Calculated properties

Phosphorus substituting for nitrogen (site 3 of 3) in Sc$_3$In$_2$AlN$_6$ (#164) (sublattice concentration 1/18) was studied in r2SCAN, where its lattice constant a equals 3.242 angstrom, its c lattice constant equals 15.56 angstrom, its average bond length at the dopant site (6 nearest neighbors) equals 2.461 angstrom and its per-atom volume change ΔV/V$_0$ equals 4.077 %.
Yttrium substituting for thorium in ThSnI$_6$ (#163) (sublattice concentration 1/4) was studied in r2SCAN, where its lattice constant a equals 7.619 angstrom, its c lattice constant equals 14.06 angstrom, its average bond length at the dopant site (6 nearest neighbors) equals 3.040 angstrom and its per-atom volume change ΔV/V$_0$ equals -2.464 %.
Arsenic substituting for antimony in Au$_3$Sb$_2$ (#166) (sublattice concentration 1/14) was studied in r2SCAN, where its lattice constant a equals 3.976 angstrom, its c lattice constant equals 24.35 angstrom, its average bond length at the dopant site (6 nearest neighbors) equals 2.723 angstrom and its per-atom volume change ΔV/V$_0$ equals -0.969 %.
Within r2SCAN, copper substituting for cobalt in Mn$_2$CoAl (#216) (dopant: Cu, 12.5%) is found to have a lattice constant a of 5.944 angstrom, an average bond length at the dopant site (8 nearest neighbors) of 2.615 angstrom and a per-atom volume change ΔV/V$_0$ of 1.938 %.
Zr4BN2 (P21/m) was studied in r2SCAN, where its lattice constant a equals 3.325 angstrom, its cell parameter along the b axis equals 11.18 angstrom and its c lattice constant equals 5.620 angstrom.
Indium substituting for aluminum (site 3 of 3) in Ba$_2$Ag$_3$Al$_4$Sn (#21) (sublattice concentration 1/12) was studied in r2SCAN, where its lattice constant a equals 6.513 angstrom, its cell parameter along the b axis equals 6.540 angstrom, its c lattice constant equals 11.52 angstrom, its average bond length at the dopant site (5 nearest neighbors) equals 2.967 angstrom and its per-atom volume change ΔV/V$_0$ equals 1.280 %.
Eu$_3$Cu$_2$Zn$_2$P$_4$ (#164) was studied in PBEsol, where its lattice constant a equals 4.000 angstrom and its c lattice constant equals 14.75 angstrom. Experimentally, it has a = 4.15, c = 15.21 Å (diffraction).
Within r2SCAN, Ag substituting for Pt in BaTiPt (P4/nmm) (1 in 8) is found to have a lattice constant a of 4.586 angstrom, a c lattice constant of 7.619 angstrom, an average bond length at the dopant site (4 nearest neighbors) of 2.740 angstrom and a per-atom volume change ΔV/V$_0$ of 0.841 %.